{"formula": "orthorhombic TiCaO₃", "sg": "Pnma", "case": "(001) face, t_film = 10.7 Å", "xc": "HSE06 hybrid DFT", "calculated energy band gap [eV]": 4.3, "measured": "bulk TiCaO3 (Pnma): band gap = 3.5 eV (powder)"}
{"formula": "tetragonal WSi₂", "case": "at a (001) biaxial strain of -0.5%", "xc": "DFT (PBEsol)", "length of lattice vector a [angstrom]": 3.188, "unit-cell parameter c [angstrom]": 7.846, "measured": "unstrained WSi2 (MoSi2 type, I4/mmm): a = 3.21 Å"}
{"formula": "Ge2TeSe", "sg": "Pmc21", "case": "sheet, 3 layers", "xc": "rev-vdW-DF2", "cleavage energy [J m-2]": 0.4}
{"formula": "zinc blende AlN", "xc": "MACE-MPA-0 (machine-learned potential)", "average volume per atom [Å3/atom]": 11, "measured": "AlN (P63mc): volume = 10.43 Å³/atom (diffraction)"}
{"formula": "ZrPtSi2", "sg": "Pmc21", "case": "(010) surface, 13.9 Å film", "xc": "DFT (PBEsol)", "electron work function [eV]": 3.1}
{"formula": "trigonal Mg₂SSe", "sg": "P3m1", "case": "(11-20) face, t_film = 8.3 Å", "xc": "HSE06@PBE", "conduction band minimum below the vacuum level [eV]": 3.1}
{"formula": "tetragonal NiBaS₂", "sg": "P4/nmm", "xc": "DFT-LDA", "calculated energy band gap [eV]": 0.0}
{"formula": "rutile-type ZrO₂", "case": "(100) face, t_film = 9.8 Å", "xc": "DFT (PBEsol)", "ionisation energy [eV]": 7.6}
{"formula": "cubic AgNi", "sg": "Pm-3m", "xc": "DFT (PBEsol)", "average electron speed at the Fermi level [10⁵ m/s]": 2.320, "max. atomic spin moment ms [μ_B]": 0.181}
{"formula": "rhombohedral SnGeSeTe", "sg": "R3m", "xc": "PW91", "calculated Eg (direct) [eV]": 0.241}
{"formula": "GaP", "case": "(10-10) film, about 10 Å thick, with Sb for the outermost P", "xc": "DFT (PBEsol)", "average nearest-neighbor distance ⟨dNN⟩ [angstrom]": 2.377, "thickness between the outermost atoms [angstrom]": 9.111, "distance from a substituent to the closest unsubstituted atom of the slab [angstrom]": 2.544}
{"formula": "Mo4Se7S", "case": "neutral Mo vacancy (next to 6 Se) in a sheet, 36-atom cell", "xc": "DFT (PBEsol)", "remark": "doubtful", "cell spin magnetic moment [μ_B]": 0.500, "max. atomic spin moment ms [μ_B]": 0.060}
{"formula": "monoclinic Al₃Ga₃NP₅", "sg": "Cm", "case": "neutral antisite P on the Ga sublattice (next to 2 N and 2 P), periodic cell with 36 atoms", "xc": "DFT (PBE)", "mean outward displacement of first-shell atoms from the defect site [angstrom]": 0.162, "maximum host-atom displacement [angstrom]": 0.435}
{"formula": "Ta2V", "sg": "I4/mmm", "case": "(110) surface, 11.2 Å film", "xc": "vdW-DF-cx", "electron work function [eV]": 4.9}
{"formula": "zircon-type LuVO4", "sg": "I41/amd", "case": "(110) surface, 4.9 Å film", "xc": "PET-OMat-S (machine-learned potential)", "surface formation energy [J m-2]": 0.7}
{"formula": "alpha-NaS", "case": "(10-10) face, t_film = 17.7 Å", "xc": "HSE06@PBE", "ionisation energy [eV]": 4.4}
{"formula": "Zr6CN5", "sg": "C2/m", "case": "(100) surface, 14.5 Å film", "xc": "DFT-LDA", "electron work function [eV]": 3.0}
{"formula": "rock-salt ZrN", "sg": "Fm-3m", "case": "(001) surface, 13.8 Å film", "xc": "DFT (PBE)", "electron work function [eV]": 2.3, "measured": "ZrN (Fm-3m): work function = 3.9 eV"}
{"formula": "cubic ZnMg₃O₄", "sg": "Pm-3m", "case": "In substituting for Zn, substituted fraction x = 1/4", "xc": "DFT-LDA", "calculated largest spacing between adjacent energy levels near the Fermi level [eV]": 1.308, "calculated HOMO-LUMO gap [eV]": 0.000}
{"formula": "MnP-type PtGe", "sg": "Pnma", "xc": "DFT (PBE)", "average volume per atom [Å3/atom]": 17, "measured": "volume = 16.14 Å³/atom (diffraction)"}
{"formula": "TaWS2Se2", "sg": "P3m1", "case": "Nb substituting for Ta (next to 3 S and 3 Se), 1 in 6", "xc": "optB88-vdW", "average DOS within approximately ±0.4 eV of the Fermi level [states/eV per atom]": 0.350}
{"formula": "half-Heusler TiCoAs", "sg": "F-43m", "case": "neutral Ti vacancy, 24-atom cell, from the pure elements", "xc": "PET-OMat-S (machine-learned potential)", "E_f [eV]": 3.5}
{"formula": "trigonal Hf₂ThO₆", "sg": "P-31m", "case": "neutral Li at an interstitial site, supercell size: 27 atoms, reference: pure elements", "xc": "DFT (PBEsol)", "E_f [eV]": 0.6}
{"formula": "SnBi", "sg": "Imm2", "case": "neutral Sn vacancy, under +2.4% of biaxial strain in the (100) plane, 32-atom cell", "xc": "r2SCAN meta-GGA", "average DOS within approximately ±0.4 eV of the Fermi level [states/eV per atom]": 0.515}